Compound	Space group	System	Functional	Remark	Result	observed
KFeO2	Pbca	-	MS2	-	formation energy -1.58 eV/atom	formation enthalpy -691 kJ/mol (298 K, thermochemical tables)
RhSi	P21/c	-	B3LYP	-	calculated lowest direct bandgap 0.71 eV	-
fluorite CdF2	Fm-3m	on the r2SCAN structure	HSE06 hybrid DFT	on the structure from r²SCAN	electronic dielectric constant 2.51	electronic permittivity 2.4
iridarsenite (IrAs2)	P21/c	-	HSE06 hybrid DFT	-	calculated lowest direct bandgap 1.64 eV	-
chalcopyrite zinc germanium diphosphide	I-42d	at the r2SCAN geometry	AFQMC, under hydrostatic pressure	in a supercell of 8 atoms, carried to the infinite crystal by the RPA	bulk modulus B 86 GPa	bulk modulus 79 GPa (energy-dispersive x-ray diffraction in a diamond anvil cell)
hübnerite (manganese tungsten oxide)	-	-	B3LYP	-	second-order elastic constant C33 260 GPa; second-order elastic constant C44 55.7 GPa; second-order elastic constant C66 18.8 GPa	-
rock-salt rubidium bromide	Fm-3m	-	HSE06+D3	-	Debye temperature 142 K	Debye temperature 131 K
B27 iron monoboride	-	-	revTPSS	-	second-order elastic constant C33 559 GPa; second-order elastic constant C44 220 GPa; second-order elastic constant C66 230 GPa	-
MnSn2	I4/mcm	-	r²SCANh	-	volume per atom 21.6 Å3/atom	volume 20.13 Å³/atom (diffraction)
orthorhombic calcium metagermanate perovskite	-	-	optB88-vdW	-	bulk modulus B 173 GPa	bulk modulus 194 GPa (GdFeO3-type perovskite, isothermal, from high-pressure compression)
tetragonal Ge2Hf3	P4/mbm	-	revPBE+D3	-	cell parameter a 7.077 Å; c-axis length 3.650 Å	a = 7.06, c = 3.72 Å (U3Si2 type)
CaCu5-type lanthanum pentanickel	-	-	BLYP	-	volume per atom 15.2 Å3/atom	volume 14.42 Å³/atom (diffraction)
hexagonal Sc5Si3	P6_3/mcm	-	MS2	-	volume per atom 19.5 Å3/atom	-
orthorhombic magnesium tetraboride	Pnma	at the r2SCAN geometry	RPA	-	cohesive energy (Ec) 4.91 eV/atom	-
corundum-type dirhodium trioxide	-	-	B3LYP	-	calculated lowest direct bandgap 2.94 eV	Rh2O3 (III, Pbca): band gap 1.2 eV
triclinic AgI3O9Pd	P-1	-	r²SCAN+D3	-	formation energy -0.33 eV/atom	-
tetragonal rutile tin(IV) oxide	-	-	DFT-LDA	-	second-order elastic constant C33 430 GPa; second-order elastic constant C44 94.4 GPa; second-order elastic constant C66 205 GPa	C33 449.6 GPa (cassiterite (rutile structure), 298 K), C44 103.1 GPa (single crystal, 300 K), C66 207.4 GPa (single crystal)
L12 scandium trialuminide	-	-	SCAN	-	second-order elastic constant C33 195 GPa; second-order elastic constant C44 73.2 GPa; second-order elastic constant C66 73.2 GPa	-
cubic iron monoxide	Fm-3m	-	rVV10	-	spin moment of iron 3.26 μB	ordered moment 4.03 μB (for Fe, for the composition Fe₀.₉₉O, at 8 K, by neutron diffraction, on a powder)
cubic uranium(II) oxide	Fm-3m	-	rev-vdW-DF2	-	spin moment of uranium 1.52 μB	-
monoclinic sodium triborate	P2_1/c	-	BLYP	-	calculated band gap Eg 5.19 eV	-
tetragonal sodium tetrahydridoborate	P4_2/nmc	-	LAK	-	bulk modulus B 25 GPa	bulk modulus 22.2 GPa (tetragonal)
perovskite lanthanum indium oxide	-	-	vdW-DF3-opt2	-	calculated lowest direct bandgap 2.84 eV	-
monoclinic As2K3S8Sm	C2/c	geometry from r2SCAN plus rVV10 nonlocal correlation	LC-ωPBE	4f levels left out	calculated band gap Eg 7.88 eV	band gap 2.2 eV (UV/vis/NIR spectroscopy)
hexagonal BFe2O12P3	P6_3/m	-	r²SCAN0	-	volume per atom 11.4 Å3/atom	volume 11.52 Å³/atom (293 K, diffraction)
CoF2	P42/mnm	-	BEEF-vdW	in its own antiferromagnetic order	total magnetic moment per atom 0.00 μ_B/atom	-
chalcopyrite CGSe	I-42d	-	optB88-vdW	-	orientation-averaged shear modulus G 27.2 GPa; E_iso 71.2 GPa; Poisson's ratio (polycrystalline average) 0.306; second-order elastic constant C11 83.9 GPa; second-order elastic constant C12 50.1 GPa; second-order elastic constant C13 49.8 GPa	-
δ-AsNaSe2	-	-	BEEF-vdW	-	volume per atom 28.3 Å3/atom	volume 26.13 Å³/atom (diffraction)
B1 sodium bromide	-	-	PET-OMATPES (a learned potential that was trained on r²SCAN), at its own relaxed structure and not DFT's	-	volume per atom 26.0 Å3/atom	volume 26.64 Å³/atom (diffraction)
NaCl-type lithium bromide	-	-	HSE06 hybrid DFT	-	second-order elastic constant C33 44.0 GPa; second-order elastic constant C44 20.5 GPa; second-order elastic constant C66 20.5 GPa	C44 19.1 GPa (single crystal, 298 K)
triclinic CuWO4	P-1	-	DFT-LDA	-	volume per atom 10.6 Å3/atom	volume 11.02 Å³/atom (diffraction)
monoclinic molybdenum oxide dichloride	C2/m	-	revPBE+D3	-	spin moment of molybdenum 0.00 μB	-